First-principles data

GGA-PBEsol gives In3Lu [Pm-3m] a density of 9.337 g/cm3, a mean distance to the closest neighbouring atom of 3.197 Å, a lattice parameter a of 4.521 Å and a Lu-site bond length averaged over the 12 nearest neighbours of 3.197 Å. When it is measured, a = 4.553 Å (diffraction).
r²SCAN+D3(BJ) predicts that HgNbI4 [C2/m] has a density of 5.906 g/cm3, a mean distance to the closest neighbouring atom of 2.874 Å, a lattice parameter a of 14.73 Å, a length of lattice vector b of 3.853 Å, a unit-cell edge length c of 8.878 Å and a β angle of the conventional unit cell of 116.6 deg.